| Crystal | Symmetry | System | measured | Functional | Result |
|---|---|---|---|---|---|
| Pd3Ag | I4/mmm | (100) surface, 5.8 Å film | - | PET-OMat-S (machine-learned potential) | surface energy γ 1.4 J/m² |
| α-cristobalite SiO2 | P41212 | - | volume = 14.27 Å³/atom (296 K, diffraction) | non-SCC DFTB (tight binding) | volume 14 Å^3/atom |